Calculated properties

## CrMn2Co intermetallic in P4/mmm, (110) surface plane, 4.0 Å film
DFT (r2SCAN) results
remark: doubtful
magnetic moment: 1.22 μ_B/atom

## Nb5Mo intermetallic in P4/mmm, (110) surface plane, 9.2 Å film
SOGGA results
electron work function: 4.52 eV

## BaCuSn intermetallic in P4/nmm, (100) surface plane, 4.7 Å film
PET-OMAD-S (machine-learned potential) results
specific surface energy: 0.57 J/m2

## Ba4SrInGa5 intermetallic in P-6m2, silicon-on-gallium substitution (3-fold site), 1 in 20
DFT (r2SCAN) results
energy of substitution: 0.32 eV

## yttrium iron germanide YFe4Ge2, (100)-oriented slab, about 7 Å thick, with Pb for the outermost Ge
DFT (PBEsol) results
mean distance to the closest neighbouring atom: 2.404 Å
height difference Δz between the highest and lowest atoms: 8.060 Å
nearest-neighbour distance from a substitution site to the rest of the slab: 2.649 Å

## Nb2Ir2GaBi intermetallic in I-42d
hybrid DFT (HSE06) results
atomic volume: 19.3 Å³/atom

## BaMnP2S8 in P-3, Si substituting for P, 1 in 6
DFT (r2SCAN) results
a-axis lattice constant: 5.896 Å
c-axis length: 8.611 Å
mean distance between the dopant and its 4 nearest neighbours: 2.125 Å
relative variation of the volume per atom: -0.131 %

## Co7Ni5 in Pmm2, neutral Co vacancy (site 2 of 5), 36-atom cell
DFT (r2SCAN) results
electronic density of states near the Fermi level (within about 0.4 eV): 0.984 states/eV per atom
spin polarisation in the vicinity of the Fermi level: -73.82 %
net spin magnetic moment per cell: 47.46 μ_B
max. atomic spin moment ms: 1.990 μ_B

## Al5P3As2 in C2, (100) surface, 8.8 Å film
DFT (r2SCAN) results
specific surface energy: 1.59 J/m2

## PtCu2Al2 intermetallic in P3m1, (11-20) surface plane, 8.1 Å film
DFT (PBEsol) results
electronic density of states near the Fermi level (within about 0.2 eV): 0.436 states/eV per atom

## scandium gallium fluoride Sc2GaF9 in P-3m1
DFT (r2SCAN) results
arithmetic mean of the Voigt and Reuss shear moduli: 48.65 GPa
Hill-averaged Young's modulus: 126.9 GPa
formation energy referenced to the Pm-3m phases of ScF3 and GaF3: -8.589 meV per atom
isotropic Poisson ratio (VRH): 0.304
polycrystalline longitudinal elastic wave velocity vl: 7.633 km s⁻¹
transverse wave speed cT in a polycrystalline solid: 4.049 km s⁻¹

## magnesium titanium nitride MgTiN2 in R-3m, (10-10) surface plane, 6.1 Å film
r²SCAN+D3(BJ) results
theoretical bandgap energy: 0.00 eV

## CaLa5Au6 intermetallic in C2/m, neutral calcium interstitial, 24-atom cell, from the pure elements
hybrid DFT (HSE06) results
remark: doubtful: it includes the strain energy of another functional's geometry
defect formation enthalpy ΔHf: 2.38 eV

## Cu2SnTe3 in Imm2, (010) surface, 6.4 Å film
DFT (r2SCAN) results
IP: 4.77 eV

## Ti3TaNb2Ru6 intermetallic in P-3m1, neutral titanium vacancy (site 2 of 2), 36-atom cell
hybrid DFT (HSE06) results
electronic density of states near the Fermi level (within about 0.4 eV): 0.403 states/eV per atom

## half-Heusler TiNiSb, (110) surface plane, 12.5 Å film
BLYP results
electron work function: 4.00 eV

## Ag3Cu3P2S8 in P1, zinc-on-copper substitution (site 2 of 3), 1 in 6
evGW@r²SCAN results
remark: doubtful
theoretical largest energy gap near the Fermi level: 0.860 eV
expt.: undoped Ag1.5Cu1.5PS4 (alloy, Pmn21): band gap 2.37 eV (diffuse reflectance)

## alpha-As2Se3, tellurium-on-selenium substitution (site 1 of 3), 1 in 24
DFT-LDA results
remark: doubtful: it relaxed to a cell whose proportions differ from the given one's by over 8%
energy of substitution: 0.36 eV

## VMoSb4 in Cm, Bi substituting for Sb (next to 2 Mo, 3 Sb and 1 V), 1 in 24
hybrid DFT (HSE06) results
energy of substitution: 0.77 eV

## ZrSnSe4 in Pmn21, sheet, 3 layers
optB88-vdW results
electronic density of states near the Fermi level (within about 0.2 eV): 0.328 states/eV per atom

## calcium cobalt phosphide CaCo2P2 in I4/mmm, (100) surface plane, 3.8 Å film
DFT (PBEsol) results
electronic density of states near the Fermi level (within about 0.2 eV): 0.901 states/eV per atom
max. atomic spin moment ms: 0.000 μ_B

## VCo3 in Pm-3m, Ti substituting for V, 1 in 8
DFT (r2SCAN) results
a-axis lattice constant: 3.484 Å
relative variation of the volume per atom: 0.672 %

## gamma-MnO2 in C2/m, (001) surface plane, 6.0 Å film
HISS results
remark: not the ground state
conduction band minimum below the vacuum level: 6.87 eV
expt.: MnO2 (β, P42/mnm): electron affinity 5.29 eV (pyrolytic, high vacuum after heat treatment)

## FeCo4 intermetallic, (0001)-oriented slab, about 8 Å thick ({111} on the underlying cubic axes), with Ni for the outermost Co
DFT (PBEsol) results
electronic density of states near the Fermi level (within about 0.2 eV): 1.165 states/eV per atom
spin polarisation in the vicinity of the Fermi level: -64.94 %
max. atomic spin moment ms: 2.495 μ_B